formula	symmetry	system	functional	remark	result	experiment
thulium(III) phosphate	I4_1/amd, No. 141	-	BLYP	without LO-TO splitting	maximum zone-center phonon frequency (no LO-TO splitting) 996 cm-1	highest zone-centre phonon = 1065 cm⁻¹ (single crystal, 295 K, polarised Raman scattering)
scheelite lithium yttrium tetrafluoride	-	-	r2SCAN0	the highest polar mode's	zone-center TO phonon frequency 453 cm-1	-
manganese(II) metasilicate clinopyroxene	-	-	rev-vdW-DF2, Reuss's bound, as under hydrostatic pressure	-	bulk elastic modulus 71 GPa	bulk modulus = 102 GPa (clinopyroxene P21/c)
Cs2AgBiCl6 double perovskite	Fm-3m	-	revPBE+D3	-	calculated energy gap 1.9 eV	band gap = 2.77 eV (cubic double perovskite, powder, optical absorption)
CdSc2S4	Fd-3m	on the r2SCAN structure	r2SCAN0	-	calculated energy gap 2.9 eV	band gap = 2.3 eV (spinel)
WB4	P63/mmc	-	r2SCAN, at 300 K with vibrations	-	cell volume per atom 8 Å3/atom	-
orthorhombic caesium lead bromide	Pnma, No. 62	-	BLYP	-	ΔHf -1.4 eV per atom	-
dicobalt silicide	Pnma, No. 62	-	r2SCAN+D4	-	cell volume per atom 10 Å3/atom	volume = 10.89 Å³/atom (diffraction)
BaCuTeF	P4/nmm, No. 129	-	HSE06, corrected for spin-orbit coupling	-	calculated energy gap 1.8 eV	band gap = 2.3 eV
half-Heusler titanium cobalt antimonide	F-43m, No. 216	-	HSE06+D3	-	cell volume per atom 16 Å3/atom	-
CdI2-type titanium(II) chloride	-	-	DFT (LDA)	-	spin moment at the Ti site 0.00 μ_B	-
dipotassium dimolybdate	P-1, No. 2	-	hybrid DFT (HSE06)	-	ΔHf -2.1 eV per atom	-